{"formula": "AgCrSnO4", "sg": "Imma", "xc": "PBE+U", "largest spin moment on one atom [μB]": 3.000}
{"formula": "HfZr2N3", "sg": "P2/m", "case": "-1.5% biaxial strain in the (001) plane", "xc": "SevenNet-0 (machine-learned potential)", "energy relative to the unstrained cell [meV/atom]": 5.764, "mean in-plane stress, positive in tension [GPa]": -5.154}
{"formula": "ordered PdNiGe0.5Si1.5", "sg": "Pm", "case": "+0.75% (010) biaxial strain", "xc": "DFT (LDA)", "volume [Å³ per atom]": 13.3}
{"formula": "TiMoCN", "sg": "P3m1", "case": "-3.6% biaxial strain in the (10-10) plane", "xc": "DFT (LDA)", "remark": "doubtful: the k-mesh, or the interpolation on it, may be too coarse", "density of states within about 0.2 eV of the Fermi level [states/eV per atom]": 0.356}
{"formula": "Cd2AsCl", "sg": "P3m1", "xc": "DFT-PBE", "volume [Å³ per atom]": 31.1}
{"formula": "Hg2Bi", "sg": "P6/mmm", "xc": "PET-OMAD-S (machine-learned potential)", "remark": "doubtful: it relaxed to a cell whose proportions differ from the given one's by over 8%", "volume [Å³ per atom]": 25.2}
{"formula": "Y2O3", "sg": "R3m", "case": "at p = 2 GPa", "xc": "optB88-vdW", "computed band gap [eV]": 3.16, "measured": "Y2O3 (Ia-3) at ambient pressure: band gap = 5.8 eV"}
{"formula": "ordered Ga0.75Al0.25P0.5Sb0.5", "sg": "Fmm2", "xc": "PET-OMat-S (machine-learned potential)", "volume [Å³ per atom]": 25.2}
{"formula": "Co2Ni2SiGe3", "sg": "Pm", "case": "-3% uniaxial strain along [010], other dimensions held", "xc": "DFT-PBEsol", "mean distance to the nearest neighbour [Å]": 2.283, "shortest distance from Ni to its first shell of neighbours [Å]": 2.263, "longest distance from Ni to its first shell of neighbours [Å]": 2.808}
{"formula": "NaBiTi2O6", "sg": "P4mm", "xc": "DFT-PBEsol", "remark": "without LO-TO splitting", "highest zone-center phonon [cm⁻¹]": 790}
{"formula": "HfNb3N4", "sg": "P-6m2", "case": "-0.75% (10-10) biaxial strain", "xc": "DFT-PBEsol", "lattice constant c [Å]": 10.91, "density [g/cm³]": 10.13, "mean distance to the nearest neighbour [Å]": 2.184, "shortest distance from Hf to its first shell of neighbours [Å]": 2.221, "longest distance from Hf to its first shell of neighbours [Å]": 2.227, "strain normal to the (10-10) plane [%]": 0.440}
{"formula": "Y2Sc3N5", "sg": "R-3m", "case": "-0.75% (10-10) biaxial strain", "xc": "DFT (LDA)", "computed band gap [eV]": 0.00}
{"formula": "Au3Cu4", "sg": "Imm2", "xc": "EAM (force field)", "remark": "doubtful: it relaxed to a cell whose proportions differ from the given one's by over 8%", "lowest optical phonon at the zone centre (negative if imaginary) [cm⁻¹]": 38.34}
{"formula": "Na5NiSO2", "sg": "P4/mmm", "case": "+2% biaxial strain in the (100) plane", "xc": "DFT-PBEsol", "lattice constant c [Å]": 8.153, "density [g/cm³]": 2.307, "mean distance to the nearest neighbour [Å]": 2.207, "shortest distance from S to its first shell of neighbours [Å]": 3.028, "longest distance from S to its first shell of neighbours [Å]": 3.240, "strain normal to the (100) plane [%]": -0.835, "measured": "unstrained Na5NiSO2 (P4/mmm): a = 4.582, c = 8.141 Å (diffraction)"}
{"formula": "PbHgSe2", "case": "isolated sheet, under an in-plane biaxial strain of -1.5%", "xc": "DFT-PBEsol", "lowest optical phonon at the zone centre (negative if imaginary) [cm⁻¹]": 13.01}
{"formula": "H2TaNbO6", "sg": "R3", "xc": "DFT (LDA)", "computed smallest direct gap [eV]": 2.919}